First-principles data

Within HSE06@PBE, SnSi2Ge3 (Cc, no. 9) (ε_biax = +1.5% in the (001) plane) is found to have a calculated energy band gap of 0.70 eV. PdPt2Co3O6 (C2/m, no. 12) was studied in WC, where its calculated energy band gap equals 0.00 eV. Within PBEsol, ordered Sn0.5Si0.5O2 (P21, no. 4) is found to have a calculated energy band gap of 3.10 eV. Within mBJ, In2AlGaS6 (P1, no. 1) is found to have a calculated energy band gap of 2.52 eV. Within PBE0@PBE, BaBiS2F (P4/nmm, no. 129) (remark: doubtful: the k-points may have missed a band edge, or a crossing of bands) is found to have a calculated energy band gap of 1.92 eV. As measured, unstrained Ta2O5 (phase not stated) has a band gap of 3.9 eV. Within HSE06@PBE, Ta2O5 (C2/m, no. 12) (uniaxially strained by +1.6% along [010]) is found to have a calculated energy band gap of 4.93 eV. In2PBr (Pmn21, no. 31) (+3% strain along [100], no Poisson relaxation) was studied in HSE06@PBE (remark: doubtful: the k-points may have missed a band edge, or a crossing of bands), where its calculated energy band gap equals 0.76 eV. Experimentally, OsB2 (Pmmn) has a band gap of 0 eV (orthorhombic, metallic, no gap). Within PBEsol, orthorhombic OsB2 (Pmmn) is found to have a calculated energy band gap of 0.00 eV. CaMg2Bi2 (P-3m1, no. 164) was studied in LDA, where its calculated energy band gap equals 0.42 eV. Within HSE06, Rb2ScAgBr6 (Fm-3m, no. 225) ((111) plane strained biaxially by +4.5%, remaining dimensions unchanged) is found to have a calculated energy band gap of 4.05 eV. ordered HgS0.5Te0.5 (P3m1, no. 156) (uniaxially strained by -2% along [0001]) was studied in PW91, where its calculated energy band gap equals 0.00 eV. When Nb3P (Ti3P type (tP32), P42/n) at ambient pressure is measured, the band gap is 0 eV (a metal, no gap). Nb3P (I-42m, no. 121) (at 10 gigapascals) was studied in r²SCAN, where its calculated energy band gap equals 0.00 eV. Within PBE, SnGeTiSiO8 (Imm2) (on the lattice of SnGeHfSiO8) is found to have a calculated energy band gap of 1.56 eV. zinc blende GeC (F-43m, no. 216) was studied in HSE06+D3(BJ)-ATM, where its calculated energy band gap equals 2.42 eV. WMo2Si6 (C222, no. 21) was studied in LDA, where its calculated energy band gap equals 0.00 eV. Within HSE06, CrHfCN (P4/mmm, no. 123) is found to have a calculated energy band gap of 0.00 eV.